Crystal & Symmetry & Case & experiment & Method & Atomic volume [Å^3/atom] \\
\hline
NiAs-type BaO & No. 194 & under an applied pressure of 12 GPa & - & HSE06 & 18.0 \\
trigonal NaKCsSb & No. 164 & - & - & PBEsol & 40.3 \\
orthorhombic MoTa$_2$O$_8$ & No. 35 & - & - & CHGNet 0.3.0 (machine-learned potential) & 14.3 \\
monoclinic AsSe$_2$ & No. 12 & under an applied pressure of 2 GPa & - & r2SCAN+D3(BJ) & 23.7 \\
TaAu3 & P-6m2 & - & - & HSE06 & 17.7 \\
trigonal Ga$_4$In$_3$BSb$_8$ & No. 156 & +1.2% [11-20] uniaxial strain & - & PBEsol & 29.4 \\
Ba3Sc2HfO9 & P-3m1 & -0.5% biaxial strain in the (0001) plane & - & PBEsol & 14.2 \\
ZrPdAuIn & F-43m & +2% biaxial strain in the (111) plane & - & PBEsol & 18.6 \\
cubic TcMnF$_6$ & No. 225 & alternating spin-up and spin-down (001) planes & - & r2SCAN & 16.2 \\
triclinic C$_3$S$_8$ & No. 2 & under an applied pressure of 3 GPa & C3S8 (P-1) at ambient pressure: volume 20.98 Å³/atom (diffraction) & PET-OMat-S+D3(BJ) (machine-learned potential) & 17.0 \\
triclinic C$_{22}$H$_{24}$S$_4$ & No. 2 & - & volume 10.50 Å³/atom (293 K, diffraction) & SevenNet-l3i5+D3(BJ) (machine-learned potential) & 9.7 \\
CuAs2O6 & P-1 & -0.8% uniaxial strain along [010] & - & HSE06+D3 & 14.1 \\
cubic RuTi$_2$PbO$_6$ & No. 225 & under an applied pressure of 8 GPa & - & MACE-MPA-0 (machine-learned potential) & 11.7 \\
ZrSi2-type HfGe$_2$ & - & -1% [001] uniaxial strain & unstrained HfGe2 (Cmcm): volume 18.03 Å³/atom (diffraction) & r2SCAN & 17.7 \\
rhombohedral W$_3$Ta$_2$ & No. 166 & - & - & PBEsol & 16.3 \\
rhombohedral FeCl$_2$ & No. 166 & - & volume 21.91 Å³/atom (diffraction) & optB88-vdW & 21.0 \\
In5GaAs4Sb2 & P3m1 & - & - & HISS & 29.1 \\
cubic ordered Ba$_{0.5}$Ca$_{0.5}$Ta$_{0.5}$Nb$_{0.5}$O$_3$ & No. 216 & - & - & HSE06 & 13.2 \\
rhombohedral La$_4$PTe$_3$ & No. 166 & - & - & PBEsol & 31.0 \\
D019 Co$_3$W & - & (0001) in-plane biaxial strain of -2.4% & unstrained Co3W (P63/mmc): volume 11.69 Å³/atom (diffraction) & PBEsol & 10.8 \\
trigonal Sn$_2$TiSc$_3$N$_2$ & No. 156 & (0001) in-plane biaxial strain of -1.6% & - & PBEsol & 15.5 \\
orthorhombic Ga$_2$MgO$_4$ & No. 62 & - & - & SevenNet-0 (machine-learned potential) & 9.8 \\
hexagonal SnSe & No. 194 & - & SnSe (Fm-3m): volume 27.27 Å³/atom (diffraction) & rev-vdW-DF2 & 27.7 \\
B2 PbTe & - & under an applied pressure of 4.5 GPa & PbTe (Fm-3m) at ambient pressure: volume 33.36 Å³/atom (120 K, diffraction) & PET-MAD-S 1.6 (machine-learned potential) & 29.0 \\